Formula & Symmetry & Functional & Remark & Highest optical phonon frequency at Γ [cm-1] & measured \\
\hline
NaI & Fm-3m & BEEF-vdW & without LO-TO splitting & 110 & NaI (Fm-3m): highest zone-centre phonon = 115 cm⁻¹ (film, far-infrared transmission) \\